Task: estimate the HSE06 result for CsCdBSe3 (Aem2).
Answer: computed E_gap 2.62 eV

Q: What does r2SCAN+rVV10 give for NaSnC4 (P-3m1)?
A: The mass per unit volume is 3.29 g/cc, the energy relative to competing phases is 54 meV/atom, the cohesive energy is 5.94 eV/atom and the DOS at E_F is 0.20 per eV per atom.

Task: estimate the r2SCAN+rVV10 result for MnNi4Be2Bi (P4/nmm).
Answer: V/N 12.6 Å³/atom

Q: What does r2SCAN+U give for Fe2VO5 (C2/c)?
A: The current spin polarization along the optimal direction is 0.0 %, the maximal altermagnetic spin-splitting energy is 0.00 eV, the mean altermagnetic band splitting is 0.000 eV and the energy of the lowest non-altermagnetic order relative to the lowest altermagnetic order is -11.9 meV per magnetic atom.

Task: estimate the r2SCAN result for MnCo2Ni (Fm-3m).
Answer: V/N 11.4 Å³/atom

Task: estimate the HSE06 result for Cs2Mn2CrSe4 (Ibam).
Answer: largest atomic magnetic moment 4.32 μB, net magnetization 0.00 T and FM stabilisation energy against the most favourable competing order -151 meV per magnetic atom

Q: What does PBE give for La3Ag3Bi4 (I-43d)?
A: The mass per unit volume is 9.16 g/cc, the energy relative to competing phases is 12 meV/atom and the cohesive energy is 3.69 eV/atom.

Task: estimate the r2SCAN result for Li2MoO4 (C2/c).
Answer: mass per unit volume 4.13 g/cc, energy relative to competing phases 54 meV/atom and cohesive energy 5.15 eV/atom
In experiments on Li2MoO4 (R-3), the density is 3.03 g/cm³ (single crystal).

Task: estimate the r2SCAN result for MgFeNi2B2 (P6_2) (nonmagnetic calculation).
Answer: modulus of rigidity (G) 76 GPa and Young's modulus 204 GPa

Q: What does r2SCAN give for Ca2Ir9B6 (R-3m)?
A: The mass per unit volume is 13.25 g/cc, the cohesive energy is 6.72 eV/atom and the DOS at E_F is 0.28 per eV per atom.

Q: What does r2SCAN+D4 give for LiOH·H2O (Pm)?
A: The V/N is 7.4 Å³/atom.
In experiments on LiH3O2 (C2/m), the volume is 7.59 Å³/atom (diffraction).

Q: What does r2SCAN+U give for FeSbO4 (Pmn2_1)?
A: The V/N is 11.3 Å³/atom.